Relaxed structures from a DFT study of interstitial Au in BeO (P63mc)

They can include metastable forms and reference structures, such as a clean host or a free molecule. Learned potentials proposed many of the starting structures, and made any amorphous part.

A periodic cell (AuBe112O112, charge -2, net moment 1 μB), relaxed in r2SCAN with forces of up to 0.39 eV/Å left:
225
Lattice="-1.3454 11.6517 -4.3705 -9.4179 6.991 4.3705 9.4179 -2.3303 8.741" pbc="T T T"
O -1.338 8.555 -2.77
O -2.692 10.861 -2.747
O -0.034 10.89 -2.72
Be -1.357 10.101 -2.203
Be -2.71 12.429 -2.209
O -1.337 5.456 -0.653
O -2.687 7.844 -0.674
O 0.038 3.084 -0.633
O -0.01 7.76 -0.553
O -4.041 10.083 -0.551
O -1.328 10.078 -0.551
O 1.325 10.089 -0.521
O -5.427 12.318 -0.541
O -2.651 12.323 -0.536
O -6.812 14.762 -0.523
Be -1.305 3.876 -0.205
Be -2.726 6.284 -0.217
Be -0.007 1.557 -0.036
Be -0.009 6.214 -0.035
Be -4.027 8.54 -0.025
Be -1.346 8.537 -0.03
Be 1.326 8.537 0.016
Be -5.407 10.813 -0.001
Be -2.667 10.817 -0.003
Be -0.007 10.876 -0.002
Be 2.677 10.875 -0.005
Be -6.711 13.211 0.002
Be -1.358 13.205 0.008
Be -8.14 15.548 -0.006
Be -9.466 17.875 -0.008
Be -4.053 12.938 0.101
Be -5.703 15.718 0.225
O -1.275 3.85 1.349
O -2.746 6.432 1.282
O -4.069 3.895 1.478
O -0.016 1.559 1.634
O 1.337 3.891 1.641
O -5.386 6.225 1.645
O -0.038 6.202 1.636
O 4.024 8.529 1.635
O -4.05 8.573 1.63
O -1.327 8.561 1.628
O -8.053 10.884 1.634
O 0.001 10.873 1.649
O 2.671 10.873 1.631
O -9.408 13.211 1.611
Be -2.666 3.034 1.67
O 2.673 6.206 1.658
O -6.724 8.544 1.659
O 1.332 8.536 1.658
O -5.393 10.849 1.657
O -2.677 10.843 1.654
O -4.04 13.067 1.739
O -6.728 13.204 1.663
O -1.331 13.185 1.667
O -8.114 15.543 1.657
Be -1.505 5.432 1.817
O -5.526 15.585 1.807
Be -4.039 14.755 1.931
Be -0.045 3.132 2.147
Be -2.695 7.775 2.11
Be 4.022 10.083 2.127
Be 1.322 0.79 2.181
Be 2.676 3.119 2.175
Be 1.31 5.438 2.199
Be 4.034 5.436 2.165
Be -5.372 7.746 2.182
Be -0.019 7.745 2.196
Be 2.685 7.763 2.178
Be -6.725 10.087 2.187
Be -4.038 10.087 2.187
Be -1.338 10.082 2.187
Be 1.339 10.092 2.178
Be -8.071 12.428 2.17
Be -5.4 12.396 2.225
Be -2.674 12.393 2.222
Be 0.007 12.418 2.185
Be -9.435 14.761 2.164
Be -8.111 17.101 2.203
Be -3.814 5.395 2.27
Be -6.786 14.749 2.251
O -2.398 5.185 2.971
O 1.345 0.78 3.834
O 4.025 0.789 3.834
O 2.715 3.113 3.824
O 5.386 3.109 3.807
Au -2.632 3.181 3.765
O -6.822 5.448 3.85
O 4.058 5.439 3.81
O -2.679 7.732 3.788
O -8.084 7.774 3.833
O -5.42 7.805 3.839
O 0.045 7.79 3.849
O 2.701 7.769 3.832
O 5.378 7.773 3.804
O -6.734 10.108 3.836
O -4.032 10.088 3.836
O -1.337 10.079 3.837
O 1.354 10.108 3.825
O 4.01 10.078 3.763
O -8.087 12.423 3.823
O 0.011 12.413 3.837
O 0.078 3.135 3.857
O 1.412 5.457 3.854
O -5.404 12.413 3.862
O -2.672 12.409 3.859
O -6.77 14.735 3.876
O -4.054 14.745 3.851
O -4.327 5.482 3.973
Be 5.379 10.805 4.222
Be 5.381 1.551 4.338
Be 4.051 3.889 4.342
Be -2.596 6.041 4.262
Be 5.386 6.224 4.332
Be 4.038 8.545 4.346
Be 6.718 8.544 4.34
Be 2.701 10.884 4.343
Be -4.038 13.222 4.345
Be -5.377 15.518 4.341
Be 2.686 1.561 4.361
Be 1.412 3.905 4.383
Be 2.74 6.219 4.369
Be -5.513 6.281 4.425
Be -4.021 8.496 4.35
Be -1.349 8.494 4.361
Be -6.744 8.566 4.366
Be 1.369 8.575 4.371
Be -8.081 10.875 4.354
Be -5.379 10.863 4.372
Be -2.685 10.854 4.366
Be 0.004 10.863 4.365
Be -6.746 13.192 4.388
Be -1.331 13.185 4.394
O -1.061 5.543 4.645
Be 0.194 6.324 4.554
Be -0.986 4.041 4.731
O 5.378 10.746 5.811
O 5.373 1.547 5.973
O 2.687 1.558 6.007
O 1.388 3.894 6.045
O 4.045 3.889 5.98
O 6.731 3.893 5.958
O 2.764 6.216 6.019
O 5.388 6.224 5.969
O -4.046 8.547 6.009
O -1.331 8.531 6.02
O 4.041 8.534 5.997
O -6.754 8.567 6.02
O 1.393 8.604 6.022
O -5.385 10.871 6.016
O -2.687 10.863 6.012
O 0.01 10.875 6.013
O 2.714 10.896 6.002
O -4.038 13.194 6.01
O -1.342 13.19 6.028
O 1.348 13.207 6.013
O -2.689 15.524 5.99
O -2.77 6.231 6.116
O -5.47 6.262 6.083
O 0.247 6.359 6.227
O -1.218 3.831 6.282
Be -1.283 5.519 6.366
Be 4.025 0.77 6.518
Be 6.718 0.762 6.486
Be 5.376 3.106 6.479
Be 8.081 3.117 6.477
Be 4.073 5.436 6.543
Be 6.732 5.472 6.471
Be -2.703 7.746 6.547
Be 2.709 7.768 6.547
Be 5.382 7.768 6.532
Be -4.037 10.088 6.53
Be -1.339 10.085 6.533
Be 1.379 10.131 6.549
Be 4.053 10.096 6.529
Be -2.694 12.422 6.532
Be 0.01 12.43 6.544
Be 2.728 12.461 6.537
Be -4.034 14.759 6.513
Be -1.35 14.759 6.532
Be 2.717 3.109 6.559
Be -4.077 5.487 6.612
Be 1.44 5.45 6.632
Be -5.406 7.79 6.558
Be 0.063 7.841 6.62
Be 0.077 3.065 6.667
O 8.095 -1.571 8.131
O 4.022 0.767 8.149
O 6.714 0.757 8.117
O 5.365 3.112 8.083
O 2.716 3.094 8.205
O 4.058 5.428 8.193
O -1.324 5.466 8.222
O 2.68 7.73 8.199
O -2.69 7.788 8.205
O 0.014 7.816 8.248
O -1.341 10.104 8.181
O 1.355 10.108 8.198
O -2.695 12.43 8.176
O -0.027 12.425 8.186
O -1.374 14.758 8.186
O 0.06 3.069 8.276
O -4.06 5.45 8.251
O 1.396 5.403 8.256
Be 5.348 1.585 8.627
Be 2.701 1.549 8.736
Be -1.355 3.889 8.663
Be -2.671 6.207 8.698
Be 0.011 6.207 8.705
Be -1.346 8.551 8.722
Be 1.363 8.557 8.739
Be -2.687 10.878 8.694
Be 0.009 10.877 8.71
Be -1.356 13.211 8.703
Be 1.379 3.865 8.78
Be 4.065 3.875 8.761
Be 2.711 6.191 8.76
O 1.353 3.877 10.41
O -2.693 6.204 10.362
O 0.019 6.208 10.36
O -1.345 8.544 10.359
Be 2.721 3.118 10.938
Be -1.329 5.422 10.857
Be 1.351 5.431 10.918
Be 0.024 7.752 10.86

A periodic cell (AuBe112O112, charge -2, net moment 1 μB), relaxed in r2SCAN:
225
Lattice="-1.3454 11.6517 -4.3705 -9.4179 6.991 4.3705 9.4179 -2.3303 8.741" pbc="T T T"
O -1.358 8.554 -2.713
O -2.658 10.847 -2.717
O 0.004 10.883 -2.719
O -3.744 13.173 -2.581
Be -1.339 10.091 -2.183
Be -0.029 7.775 -2.14
Be -2.561 12.37 -2.129
O -0.014 3.105 -0.518
O -1.37 5.44 -0.518
O -2.686 7.802 -0.537
O -0.014 7.769 -0.504
O -4.026 10.112 -0.536
O -1.325 10.096 -0.527
O 1.34 10.102 -0.541
O -2.605 12.392 -0.467
O -5.302 12.418 -0.43
O -6.853 14.811 -0.264
Be -6.789 13.123 -0.183
Be -0.032 1.545 0.01
Be -1.386 3.865 0.003
Be -2.709 6.236 -0.004
Be -0.016 6.21 0.012
Be 1.352 8.539 -0.021
Be -4.037 8.573 -0.008
Be -1.342 8.558 0.012
Be -5.369 10.906 0.01
Be -2.67 10.867 0.019
Be 0.011 10.882 0
Be -3.995 13.158 0.065
Be -8.149 15.578 0.114
O 4.04 8.463 1.516
O 2.691 10.869 1.545
Au -4.092 3.813 1.604
O 1.375 3.897 1.645
O 2.683 6.212 1.633
O 1.356 8.553 1.635
O 0.094 1.552 1.663
O -1.256 3.896 1.679
O 0.007 6.23 1.664
O -5.42 6.334 1.658
O -2.642 6.344 1.661
O -6.746 8.578 1.652
O -4.031 8.584 1.655
O -1.316 8.593 1.661
O -8.089 10.836 1.715
O -5.383 10.864 1.677
O -2.674 10.877 1.673
O 0.018 10.898 1.65
O -9.465 13.228 1.718
O -6.751 13.167 1.682
O -4.013 13.186 1.706
O -1.325 13.218 1.674
O -5.362 15.537 1.653
O -8.133 15.563 1.723
Be 4.081 10.027 1.973
Be -6.726 14.736 2.109
Be 1.386 0.778 2.179
Be 0.071 3.105 2.187
Be 2.704 3.122 2.162
Be 1.349 5.447 2.178
Be -1.351 5.451 2.197
Be 4.03 5.451 2.162
Be -5.406 7.84 2.189
Be -2.657 7.849 2.193
Be 0.015 7.784 2.185
Be 2.7 7.766 2.15
Be -6.733 10.11 2.206
Be -4.034 10.123 2.192
Be -1.32 10.128 2.199
Be 1.363 10.103 2.153
Be -8.083 12.429 2.181
Be -5.402 12.434 2.168
Be -2.676 12.434 2.203
Be 0.019 12.448 2.186
Be -4.031 14.761 2.153
Be -8.085 17.098 2.201
Be -4.016 5.719 2.294
Be -2.368 2.934 2.42
O 4.096 9.887 3.474
O 1.372 0.774 3.826
O 4.044 0.792 3.806
O 2.697 3.126 3.801
O 5.364 3.127 3.806
O 1.35 5.444 3.833
O 4.029 5.453 3.811
O 5.398 7.735 3.81
O -8.069 7.78 3.835
O -5.387 7.814 3.844
O -2.668 7.819 3.846
O 0.013 7.788 3.836
O 2.679 7.752 3.81
O -4.026 10.118 3.842
O -1.316 10.119 3.844
O 1.39 10.119 3.822
O -8.095 12.426 3.85
O -5.383 12.431 3.84
O -2.671 12.43 3.847
O 0.015 12.438 3.84
O -6.744 14.748 3.796
O -4.013 14.746 3.807
O 0.049 3.108 3.851
O -6.738 5.462 3.856
O -1.335 5.454 3.853
O -4.025 5.583 3.929
O -6.727 10.111 3.852
O -2.543 3.063 4
Be 2.854 10.891 4.005
Be -4.032 3.888 4.164
Be 4.04 -0.783 4.303
Be 2.687 1.577 4.32
Be 5.392 1.571 4.316
Be 4.021 3.911 4.33
Be 4.045 8.542 4.294
Be -6.739 13.207 4.342
Be -4.033 13.206 4.349
Be -5.382 15.496 4.281
Be 0.036 1.552 4.395
Be -1.281 3.9 4.436
Be 1.365 3.898 4.368
Be -8.082 6.234 4.369
Be 0.012 6.231 4.364
Be 2.689 6.232 4.363
Be 5.376 6.225 4.362
Be -5.396 6.253 4.402
Be -2.665 6.258 4.404
Be -6.734 8.563 4.371
Be -4.029 8.568 4.367
Be -1.323 8.571 4.375
Be 1.371 8.574 4.375
Be 6.718 8.568 4.363
Be -8.087 10.879 4.366
Be -5.38 10.891 4.362
Be -2.675 10.886 4.368
Be 0.046 10.887 4.389
Be -1.328 13.208 4.377
Be -2.689 15.527 4.363
Be 5.156 10.928 4.465
O 3.741 11.137 5.163
O 2.661 1.6 5.936
O 5.395 1.59 5.942
O 1.36 3.906 6.022
O 4.01 3.927 5.961
O 6.737 3.924 5.971
O -5.395 6.226 6.037
O -2.663 6.228 6.036
O 0.009 6.213 6.012
O 2.688 6.246 6.016
O 5.37 6.236 6.014
O -1.346 8.547 6.023
O 1.307 8.531 6.031
O -6.7 8.556 6.017
O -4.03 8.554 6.012
O 4.026 8.588 5.975
O -5.376 10.884 6.009
O -2.707 10.88 6.012
O -0.062 10.864 6.042
O -4.039 13.195 6.002
O -1.37 13.209 6.025
O -2.694 15.53 6.01
O -1.298 3.899 6.058
O 1.27 13.188 6.052
Be 4.002 0.799 6.365
Be 5.377 3.198 6.431
Be 6.764 0.75 6.456
Be 2.697 3.128 6.538
Be -4.028 5.413 6.513
Be 4.027 5.476 6.546
Be -5.37 7.775 6.54
Be -2.685 7.773 6.542
Be 5.363 7.827 6.542
Be -4.043 10.111 6.535
Be 3.941 10.279 6.452
Be -2.709 12.437 6.547
Be -4.039 14.751 6.526
Be 0.026 3.117 6.577
Be 8.049 3.112 6.572
Be -1.325 5.437 6.559
Be 1.358 5.457 6.557
Be 6.715 5.467 6.554
Be -0.008 7.742 6.56
Be 2.699 7.829 6.552
Be -1.386 10.1 6.557
Be -0.065 12.416 6.577
Be -1.35 14.768 6.558
Be 1.155 9.995 6.744
O 2.409 10.775 6.838
Be 2.337 12.277 6.926
O 3.967 0.829 7.917
O 6.759 0.778 8.046
O 5.38 3.258 8.014
O 8.081 -1.566 8.203
Be 5.359 1.644 8.239
O 0.021 3.108 8.219
O 2.702 3.122 8.201
O -4.032 5.431 8.162
O -1.334 5.418 8.188
O 1.351 5.441 8.209
O 4.027 5.477 8.197
O -0.033 7.71 8.208
O -2.692 7.775 8.172
O 2.679 7.795 8.216
O -1.411 10.098 8.199
O -2.705 12.438 8.193
O -0.042 12.42 8.239
O -1.342 14.761 8.205
O 1.101 9.957 8.419
Be 2.74 1.545 8.717
Be 4.051 3.907 8.731
Be -2.677 6.207 8.675
Be 2.69 6.243 8.737
Be -1.346 8.546 8.723
Be -2.709 10.894 8.713
Be -1.368 13.217 8.747
Be 1.362 3.889 8.75
Be -0.012 6.188 8.752
Be 1.289 8.479 8.822
Be -0.089 10.863 8.828
O -2.661 6.212 10.28
O 1.344 3.891 10.397
O -0.01 6.206 10.397
O -1.328 8.562 10.355
Be 2.701 3.118 10.941
Be -1.364 5.435 10.95
Be 1.338 5.448 10.931
Be -0.015 7.755 10.952

A periodic cell (AuBe52O52, charge -3), relaxed in r2SCAN with forces of up to 0.25 eV/Å left:
105
Lattice="6.7271 6.991 0 -2.6908 9.3213 0 4.0363 2.3303 8.741" pbc="T T T"
Be 1.41 8.5 0.001
Be 0.019 10.895 0.019
Be -0.005 1.604 0.081
Be 0.006 6.21 0.06
Be 2.644 6.205 0.098
Be 1.327 13.166 0.055
Be 4.063 13.154 0.117
O 1.32 3.944 1.577
O 1.382 8.491 1.591
O 4.053 8.51 1.624
O 0.014 10.915 1.598
O 2.741 10.857 1.581
O 5.441 10.902 1.594
O 1.39 13.195 1.645
O 0 6.221 1.698
O 2.676 6.232 1.728
O 5.378 6.211 1.688
O 6.746 8.585 1.707
O 4.075 13.167 1.711
O -1.317 8.565 1.797
Be 2.677 3.187 2.048
Be 1.335 10.051 1.97
Be 4.151 10.052 2.038
Be 4.07 5.443 2.24
Be 1.348 5.461 2.227
Be 5.408 7.744 2.249
Be -0.011 7.799 2.209
Be 2.721 7.783 2.225
Be -1.335 10.085 2.179
Be 6.76 10.114 2.194
Be 2.712 12.445 2.157
Be 5.406 12.424 2.226
Be 4.067 14.796 2.18
O 2.568 3.296 3.541
O 1.294 10.015 3.48
O 4.238 10.075 3.571
O 2.736 12.415 3.739
O 5.505 7.726 3.835
O 6.764 10.124 3.833
Be 2.747 10.726 3.81
O 1.345 5.492 3.864
O 4.052 5.465 3.863
O 0.03 7.78 3.888
O 2.695 7.813 3.862
O 8.138 7.815 3.871
O 5.418 12.424 3.867
O 4.061 14.73 3.873
Be 0.098 10.996 4.003
Be 1.372 3.914 4.328
Be 5.428 10.856 4.344
Be 2.745 6.248 4.379
Be 5.397 6.234 4.365
Be 6.755 8.53 4.365
Be 1.385 8.657 4.383
Be 4.031 13.185 4.372
Be 6.749 13.235 4.397
Be 5.405 15.559 4.365
Be 3.993 3.641 4.488
Be 3.686 8.93 4.594
O 0.808 11.596 5.152
Au 2.631 10.751 5.907
O 5.451 6.237 6.048
O 2.691 6.261 6.039
O 6.753 8.527 6.044
O 5.536 10.826 6.024
O 8.185 10.839 5.989
O 4.084 13.208 6.046
O 6.742 13.159 6.047
O 5.371 15.501 6.048
O 4.147 4.126 6.15
O 4.131 8.42 6.102
O 1.263 8.475 6.104
Be 2.875 2.918 6.44
Be 6.877 10.066 6.547
Be 8.134 12.38 6.536
Be 4.065 5.558 6.589
Be 5.443 7.732 6.565
Be 2.689 7.785 6.594
Be 5.396 12.372 6.55
Be 4.054 14.742 6.55
Be 6.685 14.691 6.577
Be 7.925 7.665 6.739
Be 4.323 9.939 6.671
O 9.218 8.366 6.837
Be 2.67 12.685 6.781
Be 1.04 9.869 6.929
O 6.729 5.42 8.208
O 4.046 5.505 8.233
O 2.696 7.776 8.236
O 5.368 7.781 8.236
O 6.799 10.071 8.203
Be 2.702 10.915 8.19
O 5.402 12.399 8.205
O 8.103 12.421 8.19
O 6.722 14.736 8.232
O 4.158 10.04 8.28
O 9.482 10.164 8.315
O 7.87 7.658 8.414
O 2.707 12.562 8.367
O 8.091 16.984 8.471
Be 9.358 8.543 8.609
Be 5.378 6.246 8.724
Be 8.137 10.845 8.739
Be 6.758 13.184 8.7
Be 9.45 13.225 8.725

A periodic cell (AuBe52O52, charge -1), relaxed in r2SCAN with forces of up to 0.38 eV/Å left:
105
Lattice="6.7271 6.991 0 -2.6908 9.3213 0 4.0363 2.3303 8.741" pbc="T T T"
Be 1.366 8.547 0.009
Be 4.053 8.58 0
Be 5.382 10.912 0.006
O 4.056 12.714 1.347
O 4.954 6.513 1.357
O -0.874 8.828 1.389
O 1.354 3.908 1.621
O 4.041 3.932 1.575
O -0.015 6.228 1.609
O 2.604 6.229 1.64
O 1.44 8.54 1.646
O 6.747 8.558 1.614
O 4.027 8.66 1.647
O 2.638 10.846 1.64
O 5.448 10.829 1.649
O 0.045 10.996 1.626
Be 3.999 5.515 2.006
Be 2.707 12.408 2
Be 2.711 3.168 2.133
Be 1.309 5.455 2.141
Be 0.049 7.796 2.144
Be 5.368 7.796 2.128
Be 1.332 10.101 2.142
Be 6.755 10.091 2.148
Be -1.294 10.151 2.132
Be 5.365 12.426 2.128
Be 2.734 7.798 2.156
Be 4.039 10.156 2.153
Au 4.181 14.857 2.176
Be 2.856 14.106 3.516
O 2.683 3.136 3.816
O 4.088 5.437 3.829
O 1.35 5.451 3.808
O 0.029 7.776 3.821
O 2.714 7.782 3.821
O 5.369 7.824 3.842
O 8.085 7.806 3.816
O 1.344 10.124 3.812
O 6.744 10.109 3.812
O 4.03 10.157 3.821
O 5.4 12.419 3.846
O 2.685 12.518 3.832
Be 1.329 3.906 4.343
Be 2.664 6.244 4.341
Be 1.344 8.564 4.345
Be 4.029 8.606 4.343
Be 6.744 8.571 4.342
Be -0.007 10.88 4.346
Be 2.678 10.882 4.346
Be 6.74 13.224 4.346
Be 5.312 15.513 4.267
Be 3.926 3.856 4.434
Be 5.412 10.871 4.353
Be 5.323 6.436 4.604
Be 4.182 13.089 4.597
O 3.838 14.676 4.646
O 4.042 3.93 6.003
O 2.663 6.228 5.974
O 1.353 8.563 5.982
O 4.026 8.605 5.973
O 6.725 8.566 5.991
O 9.423 8.587 5.984
O 2.676 10.893 5.98
O 5.42 10.861 5.998
O 8.073 10.903 5.984
O 6.724 13.207 5.994
O 5.436 15.587 6.003
O 5.23 6.369 6.168
O 4.083 13.04 6.157
Be 4.023 14.775 6.401
Be 2.684 3.145 6.525
Be 2.703 7.795 6.499
Be 8.072 7.775 6.505
Be 1.338 10.112 6.523
Be 4.048 10.125 6.511
Be 6.751 10.103 6.541
Be 8.063 12.456 6.539
Be 6.713 14.778 6.504
Be 3.985 5.491 6.603
Be 5.355 7.87 6.609
Be 2.681 12.424 6.57
Be 5.432 12.38 6.616
O 6.71 5.459 8.144
O 2.744 7.772 8.098
O 8.036 7.775 8.112
O 4.077 10.104 8.118
O 9.424 10.177 8.111
O 6.687 14.751 8.111
O 4.019 5.462 8.212
O 5.386 7.826 8.218
O 6.757 10.12 8.186
O 5.402 12.419 8.229
O 2.666 12.484 8.152
O 8.075 12.466 8.183
O 8.073 17.109 8.152
Be 9.359 8.61 8.632
Be 2.761 10.934 8.646
Be 8.078 15.482 8.623
Be 5.364 15.553 8.631
Be 4.03 3.909 8.715
Be 5.387 6.241 8.697
Be 4.03 8.575 8.705
Be 6.734 8.576 8.727
Be 4.037 13.244 8.709
Be 6.729 13.223 8.73

A periodic cell (AuBe52O52, charge -3), relaxed in r2SCAN with forces of up to 0.28 eV/Å left:
105
Lattice="6.7271 6.991 0 -2.6908 9.3213 0 4.0363 2.3303 8.741" pbc="T T T"
Be -0.097 1.536 0.018
Be -0.003 6.123 0.024
Be 2.75 6.073 0.008
Be 3.993 8.495 0.027
Be -1.332 8.561 0.039
Be 5.356 10.843 0.035
Be 1.238 3.905 0.064
Be 1.332 8.207 0.149
Be -0.319 11.043 0.22
Be 4.208 13.277 0.177
O 2.954 12.496 0.283
Be 2.924 10.977 0.371
O 5.386 6.183 1.649
Be 1.385 10.09 1.641
O 1.301 3.88 1.71
O 0.054 6.158 1.696
O 2.733 6.165 1.67
O 4.034 8.487 1.683
O 6.68 8.525 1.663
O -1.306 8.595 1.678
O 5.381 10.838 1.697
O 3.971 3.884 1.775
O 1.373 8.394 1.757
O -0.091 10.928 1.786
O 4.269 13.323 1.847
O 2.802 10.81 1.944
Be 2.735 12.468 2.029
Be 1.395 5.402 2.196
Be 4.052 5.386 2.229
Be 0.01 7.734 2.211
Be 5.369 7.724 2.216
Be -1.364 10.127 2.226
Be 6.734 10.067 2.198
Be 5.45 12.396 2.246
Be 4.078 14.819 2.21
Be 2.691 3.128 2.277
Be 2.712 7.704 2.263
Be 4.063 10.01 2.303
O 1.415 5.387 3.812
O 0.002 7.742 3.814
O 8.071 7.822 3.799
O 6.782 10.049 3.804
O 2.689 12.425 3.827
O 4.024 14.824 3.789
O 2.707 3.104 3.917
O 4.065 5.437 3.889
O 2.702 7.717 3.889
O 5.393 7.75 3.858
O 4.055 10.003 3.885
O 5.414 12.355 3.854
O 1.351 10.068 4.008
Be 3.983 13.25 4.234
Be 5.367 15.596 4.24
Be 5.409 10.735 4.28
Be 6.798 13.157 4.254
Be 1.37 3.851 4.402
Be 4.077 3.863 4.397
Be 2.719 6.182 4.425
Be 5.405 6.21 4.444
Be 6.739 8.519 4.395
Be 1.363 8.554 4.39
Be 0.047 10.852 4.396
Be 2.691 10.853 4.365
Be 4.041 8.498 4.487
O 5.373 15.729 5.734
O 5.469 10.676 5.802
O 6.815 13.107 5.798
O 3.978 13.288 5.79
O 6.739 8.519 6.032
Be 5.337 12.325 5.999
O 4.05 3.879 6.061
O 2.683 6.16 6.06
O 5.395 6.197 6.06
O 4.025 8.399 6.052
O 1.325 8.489 6.081
O 9.45 8.557 6.072
O 8.084 10.839 6.053
O 2.743 10.902 6.074
Be 6.605 14.704 6.245
Be 8.099 7.758 6.52
Be 2.714 3.093 6.579
Be 4.067 5.426 6.585
Be 2.698 7.739 6.595
Be 5.362 7.73 6.573
Be 6.734 10.039 6.552
Be 1.396 10.074 6.569
Be 8.049 12.405 6.561
Be 2.78 12.461 6.565
Be 4.268 14.698 6.618
Be 4.205 10.624 6.813
O 5.662 14.406 7.354
Au 5.361 12.403 8.085
O 3.958 5.42 8.248
O 5.376 7.744 8.246
O 8.108 7.653 8.185
O 6.759 9.943 8.231
O 9.371 10.057 8.232
O 8.111 17.089 8.245
O 2.712 7.711 8.266
O 3.971 9.944 8.316
O 2.573 12.444 8.27
O 8.08 12.399 8.251
O 6.468 5.458 8.353
Be 5.482 15.296 8.627
Be 9.411 8.468 8.735

A periodic cell (AuBe52O52, charge -5), relaxed in r2SCAN with forces of up to 0.23 eV/Å left:
105
Lattice="6.7271 6.991 0 -2.6908 9.3213 0 4.0363 2.3303 8.741" pbc="T T T"
Be -0.02 1.565 0
Be 0.021 6.221 0.047
Be 4.027 8.567 0.022
Be -1.315 8.528 0.07
Be 1.357 8.552 0.1
Be 2.706 10.849 0.094
Be 0.002 10.88 0.09
Be 4.04 13.207 0.095
O 1.199 3.757 1.312
O 2.658 6.275 1.311
O 5.591 6.286 1.351
O 1.303 13.12 1.423
Be 4.162 5.517 1.651
O 0.039 6.183 1.692
O -1.328 8.526 1.693
O 4.09 8.496 1.673
O 6.734 8.519 1.671
O 1.247 8.572 1.657
O 2.69 10.734 1.662
O -0.014 10.887 1.691
O 5.352 10.873 1.666
O 4.045 13.238 1.713
Be 1.473 5.312 1.833
Be 6.728 10.095 2.1
Be 5.363 7.662 2.231
Be 0.048 7.764 2.219
Be -1.318 10.113 2.194
Be 1.359 10.078 2.189
Be 4.011 10.061 2.181
Be 5.379 12.416 2.212
Be 3.974 14.771 2.242
Be 2.649 3.334 2.265
Be 3.156 7.321 2.464
Be 2.51 13.042 2.505
O 2.184 4.676 2.967
Au 4.085 5.497 3.695
O 6.838 10.217 3.795
O 0.021 7.814 3.885
O 8.128 7.777 3.873
O 5.595 7.934 3.913
O 2.636 7.952 3.943
O 4.139 10.045 3.86
O 1.381 10.07 3.882
O 2.826 12.219 3.924
O 5.385 12.458 3.871
O 4.229 14.805 3.919
O 2.834 2.882 4
Be 1.553 4.125 4.25
Be 5.457 10.899 4.348
Be 4.113 8.502 4.392
Be 1.336 8.591 4.398
Be 6.876 8.708 4.367
Be 2.782 10.75 4.365
Be 0.068 10.792 4.428
Be 4.003 13.209 4.405
Be 5.475 15.584 4.405
Be 4.145 3.582 4.549
Be 5.678 6.398 4.477
Be 6.592 13.32 4.538
O 1.201 5.706 4.611
Be 2.541 6.495 4.683
Be 4.033 5.432 5.963
O 6.793 8.619 6.037
O 5.41 10.908 6.024
O 5.536 6.298 6.092
O 1.353 8.548 6.079
O 4.078 8.57 6.056
O 2.753 10.819 6.059
O 8.132 10.862 6.08
O 4.004 13.189 6.053
O 5.422 15.578 6.054
O 6.772 17.809 6.087
O 4.091 3.716 6.166
O 6.52 13.321 6.216
O 2.683 6.36 6.303
Be 8.023 12.49 6.314
Be 5.42 7.809 6.542
Be 8.105 7.786 6.548
Be 6.79 10.18 6.542
Be 2.699 3.111 6.576
Be 1.402 10.076 6.572
Be 4.093 10.098 6.584
Be 2.716 12.379 6.645
Be 4.075 14.743 6.551
Be 2.72 7.835 6.691
Be 5.325 12.445 6.657
Be 6.736 14.801 6.65
O 6.736 5.382 8.13
O 5.357 7.782 8.13
O 8.098 7.766 8.146
O 6.72 10.167 8.149
O 3.967 5.364 8.174
O 4.064 10.09 8.23
O 9.398 10.112 8.182
O 6.776 14.773 8.246
O 8.151 17.061 8.173
O 2.706 7.817 8.312
O 2.715 12.392 8.277
O 5.346 12.418 8.267
O 8.037 12.425 8.259
Be 5.294 6.116 8.535
Be 6.708 8.609 8.552
Be 9.517 8.581 8.579
Be 9.411 13.154 8.683
Be 5.372 15.463 8.652
